* GeO₆Si₂ [C222], [010] axis strained uniaxially by +3%: DFT-PBE atomic volume 15 Å³ per atom
* C₁₄GeSn [P4̄m2], at p = 4 GPa: DFT-PBE atomic volume 8 Å³ per atom
* Mg₂SSe [P3m1]: DFT-PBEsol atomic volume 24 Å³ per atom
* Bi₄GaIn₃ [Pmm2]: PBE+D4 atomic volume 29 Å³ per atom
* zinc-blende GaSb [F-43m]: PET-MAD-S 1.6 (machine-learned potential) atomic volume 29 Å³ per atom
* CdO₆Ti₂Zn [R3], +1% (0001) biaxial strain: DFT-PBEsol atomic volume 11 Å³ per atom
* AlGaNP [P3m1], -0.8% (0001) biaxial strain: DFT-r2SCAN atomic volume 15 Å³ per atom
* LaYSc2O6 [Pm]: SevenNet-l3i5 (machine-learned potential) atomic volume 14 Å³ per atom
* InI3 [P21/c], +1.5% biaxial strain in the (001) plane: PET-MAD-S 1.6+D3(BJ) (machine-learned potential) atomic volume 44 Å³ per atom
* Hf3ZrSe8 [P-4m2]: DFT-PBE atomic volume 24 Å³ per atom
* Zn2SSe [P3m1], +3% biaxial strain in the (0001) plane: DFT (LDA) atomic volume 21 Å³ per atom
* O₃SnSr [Pm3̄m], at p = 10 GPa: RPBE atomic volume 14 Å³ per atom [experimental value: O3SnSr (Pnma) at ambient pressure: volume 13.07 Å³/atom (diffraction)]
* Pb₃Th [Pm3̄m]: DFT-PBEsol atomic volume 28 Å³ per atom [experimental value: volume 28.68 Å³/atom (diffraction)]
* NbO₄Y [P4̄m2], at p = 3 GPa: DFT (LDA) atomic volume 11 Å³ per atom [experimental value: NbO4Y (C2/c) at ambient pressure: volume 12.36 Å³/atom (diffraction)]
* BGa₂InN₄ [P3m1]: PET-MAD-S 1.6 (machine-learned potential) atomic volume 11 Å³ per atom
* HfTiV2O8 [P2], at 4.5 GPa: DFT-PBEsol atomic volume 11 Å³ per atom
* paraelectric LiNbO₃: vdW-DF-C09 atomic volume 11 Å³ per atom [experimental value: volume 10.29 Å³/atom (diffraction)]
* CaMg₄Sr [P6₃mc]: r²SCAN+rVV10 atomic volume 30 Å³ per atom
* O₄TaV [P4̄m2]: DFT-PBEsol atomic volume 10 Å³ per atom
* La₂MnO₆Ti [P4/mmm]: DFT-PBE atomic volume 12 Å³ per atom
* BaO₂SSn [P4/mmm], at p = 8 GPa: CHGNet 0.3.0 (machine-learned potential) atomic volume 17 Å³ per atom
* CGe₃Si₆Sn₂ [Cm], -2.25% (001) biaxial strain: GFN1-xTB (tight binding) atomic volume 22 Å³ per atom
* Cd₃Y [Fm3̄m], at p = 3 GPa: DFT (LDA) atomic volume 20 Å³ per atom [experimental value: Cd3Y (Fm-3m) at ambient pressure: volume 25.45 Å³/atom (diffraction)]
* CoGe [R3̄m], -0.5% (112̄0) biaxial strain: DFT-PBEsol atomic volume 12 Å³ per atom
* MgO₃Sn₂ [Cmc2₁]: DFT-PBEsol atomic volume 17 Å³ per atom
* Ge₂IrNi [Pmn2₁]: DFT-PBEsol atomic volume 14 Å³ per atom
* GeO₂ [Fddd]: SevenNet-0 (machine-learned potential) atomic volume 17 Å³ per atom [experimental value: GeO2 (P42/mnm): volume 9.20 Å³/atom (diffraction)]
* ZrTa2VN4 [Cmmm], at 3 GPa: MACE-MPA-0 (machine-learned potential) atomic volume 10 Å³ per atom
* GeMg₂O₆Ti [R3]: MACE-MPA-0 (machine-learned potential) atomic volume 10 Å³ per atom
* LaNiSi [I4₁md]: MACE-MPA-0 (machine-learned potential) atomic volume 21 Å³ per atom
* AlB₅Sb₆ [Amm2]: optB88-vdW (remark: doubtful: it relaxed to a cell whose proportions differ from the given one's by over 8%) atomic volume 26 Å³ per atom
* GaInSSe [R3m], +1.6% (0001) biaxial strain: PBE+D3 atomic volume 27 Å³ per atom